Simulation summary

Within PBE0, wurtzite-stannite Li2CdGeS4 is found to have a formation energy of -0.98 eV/atom. long-period superstructure ε-Cu3Sn was studied in revPBE+D3, where its lattice constant a equals 5.401 Å, its lattice constant b equals 46.971 Å and its lattice constant c equals 4.251 Å. In the lab, it shows a = 5.521, b = 47.781, c = 4.334 Å (293 K, diffraction, on the paper's own axes). Within PBE, RbTbSe2 [R-3m] is found to have a formation energy of -1.74 eV/atom. rutile (TiO2) (using the r²SCAN-relaxed structure) was studied in HSE06, where its computed least direct gap equals 3.38 eV. As measured, it has a smallest direct gap of 3.2 eV (rutile). Within QSGW with the vertex, tetragonal TlSe [No. 140] (geometry: r2SCAN-rVV10) is found to have a computed band gap of 0.76 eV. In the lab, it shows a band gap of 0.74 eV (298 K). NaYbP2S6 [No. 2] was studied in MS2, where its spin moment of Yb equals 0.73 μB. Within PBEsol, HT-LiCoO2 is found to have a formation energy of -1.55 eV/atom. In experiments on LiCoO2 (R-3m), the formation enthalpy is -678.1 kJ/mol, or -1.757 eV/atom (powder, 298 K, high-temperature oxide melt drop solution calorimetry). Within r²SCAN-L, monoclinic GeP is found to have a volume of 22.6 Å³/atom. In experiments on it, the volume is 20.75 Å³/atom (90 K, diffraction). β-brass (CuZn) [Pm-3m] was studied in optB88-vdW, where its bulk modulus equals 115 GPa. Measurements on it find a bulk modulus of 116 GPa. skutterudite IrSb3 was studied in r²SCAN+D4, where its lattice constant a equals 9.294 Å. In experiments on it, a = 9.256 Å (skutterudite). LaNiO2 [P4/mmm] was studied in HSEsol, where its lattice constant a equals 3.930 Å and its lattice constant c equals 3.300 Å. As measured, it has a = 3.958, c = 3.363 Å (infinite-layer tetragonal, 300 K, powder XRD). Within HSE06+D3, yellow-phase CsSnI3 [Pnma] is found to have a lattice constant a of 10.258 Å, a lattice constant b of 4.646 Å and a lattice constant c of 17.502 Å. Experiment gives it a = 10.35, b = 4.763, c = 17.684 Å (300 K, diffraction, on the paper's own axes). chalcopyrite CdGeAs2 [I-42d] was studied in OFR2, where its lattice constant a equals 5.937 Å and its lattice constant c equals 11.251 Å. Experiment gives it a = 5.943, c = 11.217 Å (chalcopyrite, 298 K). Rb2In2(Te4O10)(TeO3)2 [No. 2] was studied in revTPSS, where its computed band gap equals 3.12 eV. Within r2SCAN, rock-salt CeN is found to have a volume of 16.5 Å³/atom. Measurements on CeN (Fm-3m) find a volume of 15.73 Å³/atom (diffraction). Cr5Si3 [No. 140] was studied in revPBE, where its lattice constant a equals 9.110 Å and its lattice constant c equals 4.602 Å. In the lab, it shows a = 9.188, c = 4.65 Å (T1 tetragonal).